First-principles data

compound; space group; system; method; remark; result; expt.
monoclinic Sn₂GeSiO₈; Pm; +0.75% biaxial strain in the (001) plane; PBEsol; -; V/N 10.4 A^3/atom; -
Y3Si6N11; P4bm; -0.5% biaxial strain in the (001) plane; MACE-MPA-0 (machine-learned potential); -; "E_strained − E_unstrained 0.684 meV/atom; mean in-plane stress σ_∥ (positive = tensile) -1.827 GPa"; -
rhombohedral cadmium(II) chloride; R-3m; -0.75% biaxial strain in the (0001) plane; r2SCAN+D3(BJ); -; "E_strained − E_unstrained 0.848 meV/atom; mean in-plane stress σ_∥ (positive = tensile) -0.538 GPa"; -
orthorhombic Sc₂InN₃; Immm; +2.25% shear strain between [100] and [010]; PBEsol; -; calculated energy band gap 1.04 eV; -
CdHgTe2; P3m1; -1% uniaxial strain along [11-20]; PET-OMAD-S (machine-learned potential); -; "E_strained − E_unstrained 0.363 meV/atom; uniaxial stress (+ tensile, − compressive) -0.341 GPa"; -
rutile NbO2; P42/mnm; -; SevenNet-0 (machine-learned potential); -; V/N 12.2 A^3/atom; NbO2 (I41/a): volume 11.68 Å³/atom (diffraction)
hexagonal TiGe; P6₃/mmc; on the lattice of SnGe; PBE; -; "average nearest-neighbor distance 2.930 Å; average Ti-site bond length (6 nearest neighbors) 2.930 Å"; -
gamma-cuprous iodide; -; +1% biaxial strain in the (111) plane; rSCAN; -; conduction-band effective mass 0.18 m0; unstrained CuI (F-43m): electron mass 0.3 m_e (from emission band temperature shift, exciton-electron collision emission)
bcc sodium; -; at 6 GPa; PBE; -; "unit-cell edge length a 3.711 Å; calculated density 1.494 g cm⁻³; average nearest-neighbor distance 3.213 Å; shortest Na–neighbor distance in the first coordination shell 3.213 Å; maximum distance from Na to its first-shell neighbors 3.213 Å; volume change -31.61 %"; "Na (cubic, Im-3m) at ambient pressure: a = 4.29 Å; Na (β, bcc, Im-3m) at ambient pressure: density 0.97 g/cm³ (293 K)"
rutile hafnium dioxide; -; -0.8% biaxial strain in the (001) plane; PBEsol; without LO-TO splitting; highest phonon wavenumber at q = 0 (without LO–TO splitting) 813 cm^-1; unstrained HfO2 (monoclinic, P21/c): highest zone-centre phonon 774 cm⁻¹ (highest Raman-active mode, Raman spectroscopy)
trigonal Zn₂SSe; P3m1; -0.75% uniaxial strain along [0001]; PET-OMat-S (machine-learned potential); -; "E_strained − E_unstrained 0.445 meV/atom; uniaxial stress (+ tensile, − compressive) -0.829 GPa"; -
orthorhombic TaVO₅; Pmn2₁; on the lattice of TaNbO5; PBE; -; "average nearest-neighbor distance 1.819 Å; average V-site bond length (6 nearest neighbors) 2.009 Å"; -